Computed values

compound; method; volume [Å³/atom]; lab value
rutile niobium dioxide; DFT (PBEsol); 12; NbO2 (I41/a): volume 11.72 Å³/atom (diffraction)